First-principles data

When the (0001) surface of Sc2Te3 in R-3c, #167 (13.2 Å thick film) is calculated with LAK, the calculated electronic band gap is 0.86 eV.
When Ba8SiGeBr8 in P-1, #2 is calculated with DFT (PBEsol), the calculated electronic band gap is 0.27 eV.
We ran HSE06 hybrid DFT on the (010) surface of Hf3Ti2In in Cmmm, #65 (13.2 Å thick film) and found that its calculated electronic band gap is 0.00 eV.
We ran rev-vdW-DF2 on In3GaAl2N6 in C2, #5 and found that its calculated electronic band gap is 1.10 eV.
When CaIrO3 (post-perovskite, Cmcm) is measured, the band gap is 0.34 eV (resistivity). We ran HSE06 hybrid DFT on orthorhombic perovskite CaIrO3 and found that its calculated electronic band gap is 0.00 eV.
We ran DD-r2SCANH on Mg2NiPdO6 in R3, #146 and found that its calculated electronic band gap is 2.48 eV.
We ran HSE12s on Pd4Ag5 in I4/mmm, #139 and found that its calculated electronic band gap is 0.00 eV.
When WIr2Ga in P4/mmm, #123 is calculated with HSE06 hybrid DFT, the calculated electronic band gap is 0.00 eV.
We ran HSE06+D3(BJ) on a nanosheet of Hf2ZrTaS8 in C2/m, #12 (1L) and found that its calculated electronic band gap is 0.00 eV.
We ran HISS on the (100) surface of Cs2Sb in Pnma, #62 (16.0 Å thick film) and found that its calculated electronic band gap is 0.36 eV.
When the (100) surface of Cd3Zn2S3Te2 in I-4m2, #119 (8.4 Å thick film) is calculated with N12, the calculated electronic band gap is 1.18 eV.
When the (110) surface of RuOsTe4 in P2/m (12.8 Å film) is calculated with HSE06 hybrid DFT, the calculated electronic band gap is 1.11 eV.
We ran PBE0@PBE on the (11-20) surface of Ba2TlPCl2 in P-6m2, #187 (6.7 Å thick film) and found that its calculated electronic band gap is 1.50 eV.
As measured, LiO (P63/mmc) has an optical gap of 3.0 eV (powder, 295 K, UV/Vis diffuse reflectance). When hexagonal LiO is calculated with mTASK, the calculated electronic band gap is 4.24 eV.
We ran HSE06 hybrid DFT on the (010) surface of ZrMoN2 in Pnma, #62 (4.5 Å thick film) and found that its calculated electronic band gap is 0.00 eV.
We ran r2SCAN meta-GGA on the (10-10) surface of C14 Laves phase GdOs2 (4.6 Å thick film) and found that its calculated electronic band gap is 0.00 eV.
We ran v2-sregTM on La3Al4Ge2 in C2/m, #12 and found that its calculated electronic band gap is 0.00 eV.
We ran HISS on a nanosheet of MgV2O2F8 in C2/m, #12 (number of layers: 2) and found that its calculated electronic band gap is 6.43 eV.
When NbAu2 in Cmmm, #65 is calculated with HSE06 hybrid DFT, the calculated electronic band gap is 0.00 eV.
When the (11-20) surface of Ga2Al2P3As in P3m1, #156 (3.9 Å thick film) is calculated with HSE06 hybrid DFT, the calculated electronic band gap is 2.78 eV.
We ran HSE06 hybrid DFT on Ca5Ag in P4/mmm and found that its calculated electronic band gap is 0.00 eV.
When Nb4Si4Bi3Sb in I4mm, #107 is calculated with DFT (PBEsol), the calculated electronic band gap is 0.00 eV.
We ran HSE06 hybrid DFT on KAgReBr5Cl in P1, #1 (remark: doubtful) and found that its calculated electronic band gap is 2.40 eV.
When the (010) surface of CuCdAlS3 in Cm (7.6 Å film) is calculated with HISS, the calculated electronic band gap is 3.26 eV.